Computed values

| compound | symmetry | theory | calculated band gap [eV] | measured |
|---|---|---|---|---|
| chalcopyrite CGSe | - | MS2 | 0.38 | band gap = 1.68 eV (chalcopyrite, 300 K) |
| KTaO₃ (potassium tantalum oxide) | Pm3̄m, #221 | r2SCAN+rVV10, corrected for spin-orbit coupling | 2.48 | band gap = 3.5 eV (powder, diffuse reflectance) |